Crystal; Space group; Theory; Result; measured
plumboselite (O5Pb3Se); -; r2SCAN+rVV10; "lead phonon band centre 88 cm^-1; selenium phonon band centre 248 cm^-1; oxygen phonon band centre 380 cm^-1"; -
Cu3MoS4; P-43m; r2SCAN; "copper phonon band centre 122 cm^-1; molybdenum phonon band centre 206 cm^-1; sulfur phonon band centre 257 cm^-1"; -
PtSe2; R-3m; r2SCAN+rVV10; "platinum phonon band centre 147 cm^-1; selenium phonon band centre 176 cm^-1"; -
MoO6TiV2; R3; r2SCAN+U; "titanium phonon band centre 287 cm^-1; vanadium phonon band centre 269 cm^-1; molybdenum phonon band centre 222 cm^-1; oxygen phonon band centre 436 cm^-1"; -
colquiriite-type CaF6GaLi; -; r2SCAN; "lithium phonon band centre 369 cm^-1; calcium phonon band centre 225 cm^-1; gallium phonon band centre 260 cm^-1; fluorine phonon band centre 300 cm^-1"; -
NaZnP; P4/nmm; r2SCAN; "sodium phonon band centre 155 cm^-1; zinc phonon band centre 133 cm^-1; phosphorus phonon band centre 240 cm^-1"; -
BiIn2S4; P4/nnc; r2SCAN+rVV10; "bismuth phonon band centre 75 cm^-1; indium phonon band centre 122 cm^-1; sulfur phonon band centre 233 cm^-1"; -
Bi2Br7Rb; P-1; r2SCAN+rVV10; "rubidium phonon band centre 43 cm^-1; bismuth phonon band centre 83 cm^-1; bromine phonon band centre 90 cm^-1"; -
cubic CoSe2; Pa-3; r2SCAN; "phonon band center 177 cm^-1; Debye temperature from the mean phonon frequency 340 K; largest phonon band gap 11 cm^-1; zero-point vibrational energy 33.0 meV/atom; c_v at 298 K 0.323 J/g·K"; Debye temperature 345 K (calorimetric, low-temperature specific heat)
BeLiN; P21/c; r2SCAN; "lithium phonon band centre 419 cm^-1; beryllium phonon band centre 672 cm^-1; nitrogen phonon band centre 551 cm^-1"; -
Al2Mg2S3Te2; P-3m1; r2SCAN+rVV10; "magnesium phonon band centre 198 cm^-1; aluminum phonon band centre 310 cm^-1; tellurium phonon band centre 112 cm^-1; sulfur phonon band centre 221 cm^-1"; -
Ag2S3SeSiSr; P1; r2SCAN; "silver phonon band centre 72 cm^-1; strontium phonon band centre 85 cm^-1; silicon phonon band centre 382 cm^-1; selenium phonon band centre 143 cm^-1; sulfur phonon band centre 235 cm^-1"; -
C3BiH9; P-1; r2SCAN+rVV10; "carbon phonon band centre 589 cm^-1; bismuth phonon band centre 71 cm^-1; hydrogen phonon band centre 1543 cm^-1"; -
ScCoAl5; P4/mmm; r2SCAN; "scandium phonon band centre 239 cm^-1; cobalt phonon band centre 225 cm^-1; aluminum phonon band centre 271 cm^-1"; -
AsCuIn2Te2; I-4m2; r2SCAN+rVV10; "copper phonon band centre 125 cm^-1; indium phonon band centre 118 cm^-1; arsenic phonon band centre 169 cm^-1; tellurium phonon band centre 117 cm^-1"; -
BGe3V5; P63/mcm; r2SCAN; "vanadium phonon band centre 253 cm^-1; germanium phonon band centre 206 cm^-1; boron phonon band centre 539 cm^-1"; -
CaO6V2; C2/m; r2SCAN; "calcium phonon band centre 205 cm^-1; vanadium phonon band centre 387 cm^-1; oxygen phonon band centre 438 cm^-1"; -
Rh2Sn; Pnma; r2SCAN; "rhodium phonon band centre 145 cm^-1; tin phonon band centre 152 cm^-1"; -
AgBaLaSeTe2; Cmcm; r2SCAN+rVV10; "silver phonon band centre 81 cm^-1; barium phonon band centre 77 cm^-1; lanthanum phonon band centre 105 cm^-1; tellurium phonon band centre 96 cm^-1; selenium phonon band centre 130 cm^-1"; -
GaN4TaZn2; Pmn21; r2SCAN; "zinc phonon band centre 178 cm^-1; gallium phonon band centre 228 cm^-1; tantalum phonon band centre 183 cm^-1; nitrogen phonon band centre 559 cm^-1"; -
B2S4Sr; R-3; r2SCAN; "strontium phonon band centre 87 cm^-1; boron phonon band centre 653 cm^-1; sulfur phonon band centre 257 cm^-1"; -
FO4PSn; Pnma; r2SCAN; "tin phonon band centre 218 cm^-1; phosphorus phonon band centre 655 cm^-1; oxygen phonon band centre 518 cm^-1; fluorine phonon band centre 312 cm^-1"; -
TeV; P4/nmm; r2SCAN+rVV10; "phonon band center 170 cm^-1; Debye temperature from the mean phonon frequency 326 K; largest phonon band gap 0 cm^-1; zero-point vibrational energy 31.6 meV/atom; c_v at 298 K 0.261 J/g·K"; -
KNa2Sb; Fm-3m; r2SCAN+rVV10; "potassium phonon band centre 103 cm^-1; sodium phonon band centre 138 cm^-1; antimony phonon band centre 80 cm^-1"; -